Computed values

hexagonal Gd2O2S; SevenNet-0 (machine-learned potential); formation energy per atom -3.17 eV per atom [measured: formation enthalpy -1744 kJ/mol (powder, average of compiled experimental values)]
tetragonal AgBa2 (I4/mmm, tetragonal); r2SCAN+D4; formation energy per atom -0.15 eV per atom
tetragonal CoZn3N (P4/mmm, tetragonal); LAK (remark: doubtful: it includes the strain energy of another functional's geometry); formation energy per atom 0.34 eV per atom
tetragonal Cu2Sc2Ba3O5Se2 (I4/mmm, tetragonal); PBEsol; formation energy per atom -2.45 eV per atom
tetragonal InY2CaS (P4/mmm, tetragonal); WC; formation energy per atom -1.04 eV per atom
Hg4CdSeTe4 (R3m); r2SCAN+D3(BJ)-ATM; formation energy per atom -0.25 eV per atom
monoclinic Pt3SnS8 (C2/m, monoclinic); r2SCAN+D3(BJ); formation energy per atom -0.55 eV per atom
monoclinic AgCu2Gd3O6 (C2/m, monoclinic); r2SCAN; formation energy per atom -2.44 eV per atom